Computed values

1. orthorhombic KNbO₃, neutral K vacancy (V(K)), 30-atom cell, μi = μi(pure element): MACE-MPA-0 (machine-learned potential) formation energy 3.7 eV
2. MoPAs (Cmc21), (010) surface, 11.6 Å film: DFT-r2SCAN work function 4.9 eV
3. zinc-blende SiGe (F-43m), (110) surface, 11.9 Å film, hydrogen-capped: SevenNet-0 (machine-learned potential) surface energy relative to the bulk and H2 molecules 0.138 J/m²
4. Si₇C, two-dimensional structure: DFT-PBE mean in-plane Young's modulus of the sheet 84.70 N/m
5. NaBiSe₂ (Fd3̄m), (001) surface, 12.1 Å thick film: DFT-PBE electron affinity 3.4 eV
6. TaSiC₂ (R3m), (112̄0) surface, 8.0 Å thick film: DFT-r2SCAN mean distance to the nearest neighbour 1.902 Å, distance between the film's outermost nuclei 6.537 Å, shortest distance between two atoms 1.800 Å
7. HfSn3O8 (Pmmm), neutral Sn vacancy (site 3 of 3), 24-atom cell, from the pure elements: SevenNet-0 (machine-learned potential) formation energy 11.4 eV
8. RuRh (R3̄m), (112̄0) surface, 8.0 Å thick film: DFT-PBE density of states within about 0.2 eV of the Fermi level 1.446 states/eV per atom
9. CuAu-ordered InGaSb2 (P-4m2), neutral In-on-Ga antisite, 32-atom cell, from the pure elements: DFT-PBE (remark: doubtful: it includes the strain energy of another functional's geometry) formation energy 0.4 eV
10. GaAl₂P₂As (Imm2), (010) surface, 5.9 Å thick film: DFT-PBE electron affinity 4.9 eV
11. ordered Mg₀.₅Zn₀.₅O (Cm), (010) surface, 4.9 Å thick film: DFT-PBEsol computed band gap 2.2 eV [measured: Mg0.5Zn0.5O (alloy, P63mc): band gap = 4.5 eV (film)]
12. wurtzite MgSe (P63mc), (10-10) surface, 3.7 Å film: HSE06@PBE computed smallest direct gap 4.074 eV [measured: bulk MgSe (zinc blende, F-43m): band gap = 4.05 eV (300 K)]
13. GeP (C2/m), two-dimensional structure, 3 layers thick: PBE+D3(BJ) electron affinity 4.2 eV
14. CoCuSi₄ (R3̄m), neutral Cu vacancy (V(Cu)), periodic cell with 24 atoms: DFT-PBE density of states within about 0.4 eV of the Fermi level 0.316 states/eV per atom
15. NaYBi (I4/mmm), (100) surface, 7.2 Å film: DFT-PBEsol surface energy 0.7 J/m²
16. ordered Ga₀.₅Al₀.₅N (P4̄m2): SevenNet-0 (machine-learned potential) volume 11 Å³ per atom
17. TaNbO5 (Cm), (010) surface, 3.9 Å film: DFT-PBEsol electron affinity 3.9 eV
18. RhPtO₄ (Cmmm), (010) surface, 9.6 Å thick film: WC computed band gap 0.0 eV
19. Co (Fd3̄m), (001) surface, 4.3 Å thick film: DFT-PBE density of states within about 0.2 eV of the Fermi level 1.326 states/eV per atom, spin polarisation near the Fermi level -76.51 %, largest spin moment on one atom 1.847 μB
20. Sc₂GeSiO₇ (Cm), N-for-O substitution (N(O)) (site 3 of 5), 14.3% N doping: DFT-r2SCAN (remark: doubtful) lattice constant a 6.620 Å
21. Ta₂O₅ (Cmmm), (010) surface, 13.0 Å thick film: DFT-PBEsol surface energy 0.7 J/m²
22. tsumoite (BiTe): PBE+D3(BJ) computed gap between filled and empty levels 0.130 eV
23. Al₂GaB₃N₃P₃ (P31m), (101̄0) surface, 4.8 Å thick film: PW91 computed band gap 1.5 eV
24. SnO (Pmn2₁), two-dimensional structure, layer number N = 1: DFT (LDA) electron affinity 3.1 eV [measured: SnO (P4/nmm): electron affinity = 3.8 eV (printed film about 4 nm thick, UPS)]
25. YTlBr₄ (Cmmm), (010) surface, 10.5 Å thick film: DFT-PBE computed smallest direct gap 3.068 eV
26. Sb₂S₃ (Pnma): SevenNet-0+D3(BJ) (machine-learned potential) volume 23 Å³ per atom [measured: volume = 24.41 Å³/atom (diffraction)]
27. CsI, (001) surface slab, ~12 Å thick: DFT-r2SCAN electron affinity 1.1 eV
28. Al₃AsSb₂ (Imm2): PBE+D3(BJ) (remark: doubtful: it includes the strain energy of another functional's geometry) formation energy -0.2 eV per atom
29. chalcopyrite CuAlSe₂, (110) surface, 5.9 Å thick film: HSE03 computed smallest direct gap 1.525 eV [measured: bulk CuAlSe2 (chalcopyrite, I-42d): band gap = 2.67 eV (298 K)]
30. ordered AlP₀.₅Sb₀.₃₇₅As₀.₁₂₅ (R3m), neutral Sb vacancy (V(Sb)), 32-atom cell, μi = μi(pure element): PBE+D3(BJ) (remark: doubtful: it includes the strain energy of another functional's geometry) formation energy 3.0 eV
31. CoNiSi₄ (P4/mmm): DFT (LDA) volume 12 Å³ per atom
32. KFeCl₄ (P2₁/c): DFT-HSE06 computed widest gap near the Fermi level 3.530 eV, computed gap between filled and empty levels 3.530 eV, largest spin moment on one atom 3.906 μB